SnSi7C8 (R3m, No. 160), (0001) plane strained biaxially by +0.5%
functional: PBE
volume: 11.3 Å³/atom

B2 TiRu (Pm-3m, No. 221), (110) plane strained biaxially by +0.8%
functional: PBEsol
volume: 14.3 Å³/atom
experimental value: unstrained TiRu (Pm-3m): volume 14.47 Å³/atom (diffraction)

rhombohedral BaTiO3 (R3m, No. 160), (0001) plane strained biaxially by -1.5%
functional: WC
volume: 12.5 Å³/atom
experimental value: unstrained BaTiO3 (R3m): volume 12.84 Å³/atom (diffraction)

theta-CuGa2
functional: PET-OMat-S (machine-learned potential)
volume: 15.8 Å³/atom
experimental value: volume 15.59 Å³/atom (diffraction)

Cd4Zn2S3Se3 (P3m1, No. 156)
functional: PBEsol
volume: 24.4 Å³/atom

KLaSnTiO6 (F-43m, No. 216)
functional: LAK
volume: 12.9 Å³/atom

HfMn6Sn6 (P6/mmm, No. 191)
functional: PBE
volume: 17.4 Å³/atom

LaNi4Au (P-6m2, No. 187)
functional: r2SCAN
volume: 15.5 Å³/atom